Computed values

DFT (PBEsol) gives D022 TaGa3 (lattice parameters set to TaAl3 values) a theoretical energy gap of 0.0 eV.
PBE0 gives ScGa2BP4 (space group Pm) (at 8 GPa) a theoretical energy gap of 2.0 eV.
DFT (PBE) gives EuBaHfTiO6 (space group F-43m) (on the lattice of EuSrHfTiO6) a maximum atom-resolved spin moment of 6.568 μB.
SevenNet-0 (machine-learned potential) predicts that SrTiRu6Si4 (space group P6/mmm) has a volume per atom of 16 A^3/atom.
DFT (PBEsol) predicts that SiO2 (space group P6222) has an energy difference ΔE with respect to the C2/c phase of -7.94 meV per atom.
PBEsol+U gives an ultrathin sheet of CrSBr (-2.4% in-plane uniaxial strain perpendicular to the shortest lattice vector) a magnetic moment of 1.0 μB per atom.
PET-OMat-S+D3(BJ) (machine-learned potential) gives TaNbP2 (space group C2) a lowest optical phonon frequency at Γ (imaginary shown as negative) of 115.1 cm⁻¹.
DFT (r2SCAN) gives ordered Hf0.4Zr0.6N (space group R-3m, #166) (uniaxial strain ∥ [010]: +1%) a theoretical energy gap of 0.0 eV.
DFT (PBEsol) predicts that Ag3AsSe3 (space group R3c, #161) (under biaxial strain of +2.25% in the (0001) plane) has a lattice parameter a of 11.59 Å, a cell parameter along the c axis of 8.096 Å, a ρ of 6.720 g/cm^3, a mean nearest-neighbour (NN) spacing of 2.525 Å, a shortest center-to-vertex distance in the As coordination polyhedron of 2.460 Å and a longest center-to-vertex distance in the As coordination polyhedron of 2.460 Å. In experiments on unstrained Ag3AsSe3 (R3c), a = 11.299, c = 8.759 Å (diffraction).
PET-OMat-S (machine-learned potential) predicts that hexagonal close-packed Re has a lowest optical phonon frequency at Γ (imaginary shown as negative) of 104.2 cm⁻¹.
DFT (PBE) gives NaTi2CAs (space group P4mm, #99) (lattice parameters set to NaTi2CP values) (remark: doubtful) a density of states N(E) averaged over approximately EF ± 0.2 eV of 0.416 states/eV per atom.
DFT (LDA) gives SnTe (space group R-3m, #166) (lattice parameters set to GeTe values) a bulk modulus B0 of 91 GPa. In experiments on unstrained SnTe (Fm-3m), the bulk modulus is 37.8 GPa (isotropic average of measured elastic constants).